Within r2SCAN, Ti3N (titanium nitride) (R-3c, rhombohedral) is found to have a D_calc of 4.75 g/cm3, an energy relative to competing phases of 27 meV atom⁻¹, a cohesive energy of the solid of 5.78 eV/atom and an electronic density of states at the Fermi level N(E_F) of 0.75 per eV per atom.
the V-W-Al compound V4W3Al (Pmmm, orthorhombic) was studied in Ziman's formula (on r²SCAN's electron-phonon coupling, with PBEsol's spin-orbit correction), where its temperature coefficient of resistivity (TCR) due to electron-phonon scattering at 300 K equals 0.388 % per K.
brownmillerite Ca2Al2O5 was studied in HSE06, where its theoretical minimum vertical gap between the valence and conduction bands equals 5.30 eV.
In the lab, ZnIn2Te4 (I-4) shows a band gap of 1.4 eV (roughly, a direct gap, at an unstated temperature, by optical absorption). Within DD-RSH-CAM with spin-orbit coupling, defect chalcopyrite ZnIn2Te4 is found to have a theoretical band-gap energy of 1.65 eV.
Within Boltzmann equation in r²SCAN+rVV10, ScGeTe4 (Cmc21) (remark: without scattering by electrons; metallic, and in good metals electrons carry most of the heat; the lattice part leaves out scattering by electrons, so may be too high) is found to have a ratio of maximum to minimum directional lattice thermal conductivity at 300 K from the Boltzmann transport equation with the r2SCAN functional of 6.16, a minimum principal component of κ_ph(300 K) from the BTE at the r²SCAN level of 0.61 W/(m·K) and a mean phonon thermal conductivity κ_ph at 300 K calculated using r2SCAN with van der Waals corrections of 1.86 W/(m·K).
CaAl2Si6O16 (P1, triclinic) was studied in r2SCAN, where its theoretical minimum vertical gap between the valence and conduction bands equals 5.80 eV.
Ta2AsO6F (Imma, orthorhombic) was studied in r2SCAN, where its theoretical band-gap energy equals 1.98 eV.
Within HSE06, BaNd2O4 (barium neodymium oxide) (Pnma, orthorhombic) (remark: 4f levels left out) is found to have a theoretical band-gap energy of 4.54 eV.
KNaSO4 (P3m1) was studied in HSE06, where its theoretical minimum vertical gap between the valence and conduction bands equals 7.26 eV.
Within r2SCAN, a (100)-oriented surface of SrSm2O4 (strontium samarium oxide) (Fd-3m, cubic) is found to have a surface energy per unit area of 1.03 J/m².
Within HSE06, Mg5VO6 (magnesium vanadium oxide) (C2/m, monoclinic) is found to have a theoretical minimum vertical gap between the valence and conduction bands of 3.33 eV.
AgIn3P2Te2 (P-4m2, tetragonal) was studied in AMSET without the carriers' screening of phonons (r²SCAN's bands fitted to HSE06's, with spin-orbit coupling), where its polar optical phonon (POP) fraction of intrinsic electron scattering at 300 K equals 96 %, its n-type power factor anisotropy at 300 K (AMSET, best-axis peak over worst-axis value at the same doping) equals 1.0, its n-type PF_max at 300 K (AMSET, best axis) equals 6.2 μW/(cm K²), its AMSET n-type conductivity at 300 K for n = 10¹⁹ cm⁻³ equals 1071 S/cm and its μ_e (n = 10¹⁹ cm⁻³, 300 K, AMSET) equals 668 cm² V⁻¹ s⁻¹.
Hf2Ir5Si3 (hafnium iridium silicide) (Cmc21, orthorhombic) was studied in r2SCAN, where its plasma energy ħω_p (r2SCAN) equals 2.16 eV, its 300 K resistivity of 8-nm-wide square nanowires calculated with the r²SCAN functional equals 108.6 μΩ-cm, its ρ_ph(77 K) from Ziman's formula with r2SCAN equals 19.25 μΩ-cm, its r2SCAN Drude scattering time τ at 300 K equals 10.0 fs, its temperature coefficient of resistivity (TCR) due to electron-phonon scattering at 300 K equals 0.357 % per K and its resistivity anisotropy ρ_max/ρ_min (r2SCAN) equals 3.38.
Ag2MgSiSe4 (Pc, monoclinic) (temperature: 600, bands: hse06, carriers: electrons, doping: 19) was studied in r²SCAN's bands fitted to HSE06's (with spin-orbit coupling), where its bandgap of the input band structure (HSE06 with SOC) equals 2.30 eV.
Within r²SCAN+rVV10, SmB6O8[B(OH)3](OH)5 (P-1) is found to have a formation energy from the elements of -2.18 eV/atom.
SrSc2O4 (Pnma) was studied in r2SCAN, where its theoretical band-gap energy equals 4.01 eV.
MgCdSe2 (magnesium cadmium selenide) (I-42d, tetragonal) (temperature: 300, mass of: Mg, mass: 112.4) was studied in Boltzmann equation in r²SCAN+rVV10, with Mg's mass set to 112.4, where its wave-like tunneling fraction of the lattice thermal conductivity at 300 K from the Boltzmann transport equation in r2SCAN with the mass of one element altered equals 2.10 %, its Γ_4ph/Γ_total of heat-carrying phonons at 300 K (r2SCAN, BTE, mass of one element changed) equals 26.8 %, its phonon MFP at 50% κ_L accumulation at 300 K from the r2SCAN BTE with the atomic mass of one element modified equals 161.0 nm, its κ_L along a at 300 K (BTE, r2SCAN, one element's mass modified) equals 7.54 W/(m·K), its b-direction κ_ph at 300 K from the Peierls–Boltzmann equation at the r²SCAN level, with one element assigned a different atomic mass equals 7.54 W/(m·K) and its phonon thermal conductivity in the c direction at 300 K from the BTE with r2SCAN force constants and one element assigned a different mass equals 7.87 W/(m·K).
Within r2SCAN, a (10-10)-oriented surface of Ac6IrO12 (actinium iridium oxide) (R-3, rhombohedral) is found to have a surface energy per unit area of 0.89 J/m².
Mg2Mo3O8 (magnesium molybdenum oxide) (P63mc, hexagonal) (temperature: 300, mass of: Mo, mass: 118.7) was studied in Boltzmann equation in r²SCAN+U, with Mo's mass set to 118.7, where its κ_l,avg (300 K, BTE, r2SCAN+U, mass of one element modified) equals 18.42 W/(m·K), its κ_L along the highest-κ_L direction with one element's mass modified (BTE, r²SCAN+U, 300 K) equals 21.96 W/(m·K), its r2SCAN+U BTE phonon thermal conductivity κ_ph in the direction of poorest heat conduction at 300 K, with one element's atomic mass changed equals 11.34 W/(m·K), its ratio of highest to lowest directional lattice thermal conductivity at 300 K from the Boltzmann transport equation with r2SCAN+U and a modified atomic mass for one element equals 1.94, its r2SCAN+U BTE mean phonon thermal conductivity κ_ph at 300 K with no isotope disorder and the mass of one element substituted equals 19.52 W/(m·K) and its mean fractional linewidth ⟨Γ/ω⟩ at T = 300 K from the phonon BTE (r2SCAN+U, one element assigned a different mass) equals 0.84 %.
Y2ScN3 (yttrium scandium nitride) (P-3m1, trigonal) was studied in HSE06, where its κ_L along the highest-κ_L direction (BTE, HSE06, 300 K) equals 12.77 W/(m·K).
KLiTe (potassium lithium telluride) (P4/nmm, tetragonal) was studied in perturbation theory (r²SCAN), where its ion-clamped dielectric constant passed to AMSET equals 4.1.
Within r²SCAN+rVV10, TaCr2 (Fd-3m) is found to have a modulus of rigidity (G) of 86 GPa and a tensile modulus of 234 GPa.
SrAg4Si2 (strontium silver silicide) (Cmmm, orthorhombic) was studied in r2SCAN, where its formation energy from the elements equals -0.19 eV/atom.
Within r2SCAN, SrIn2N2 (R-3m) is found to have a theoretical band-gap energy of 0.59 eV.
the K-Pd-Pb compound KPd2Pb (P63/mmc, hexagonal) was studied in r2SCAN, where its D_calc equals 6.83 g/cm3, its energy relative to competing phases equals 41 meV atom⁻¹, its cohesive energy of the solid equals 3.21 eV/atom and its electronic density of states at the Fermi level N(E_F) equals 0.38 per eV per atom.
Mg3Ga2S6 (magnesium gallium sulfide) (R-3m, rhombohedral) was studied in r2SCAN, where its D_calc equals 3.06 g/cm3, its energy relative to competing phases equals 5 meV atom⁻¹ and its cohesive energy of the solid equals 3.89 eV/atom.
AgCuMgSiTe4 (I-4) was studied in HSE06, where its theoretical minimum vertical gap between the valence and conduction bands equals 1.51 eV and its bandgap calculated with spin–orbit coupling (SOC) equals 1.29 eV.
Within r2SCAN, PrAlGeH (P4/nmm, tetragonal) (remark: 4f moments left out) is found to have a total magnetic moment per atom of 0.00 μB/atom.
Within r2SCAN, WNi6Al (P4/mmm) is found to have a modulus of rigidity (G) of 104 GPa and a tensile modulus of 271 GPa.
Within r²SCAN+rVV10, pyrite-type PdSb2 is found to have a formation energy from the elements of -0.35 eV/atom.
Within Boltzmann equation in the hybrid HSE06, HgCrTeO6 (P312, trigonal) (temperature: 300) is found to have a mean relative phonon linewidth at 300 K (BTE, HSE06) of 1.63 % and a HSE06 BTE fraction of phonon thermal conductivity arising from intermode tunneling at 300 K of 3.12 %.
Cu2CdSiTeS3 (Pmn21, orthorhombic) was studied in r2SCAN, where its formation energy from the elements equals -0.49 eV/atom.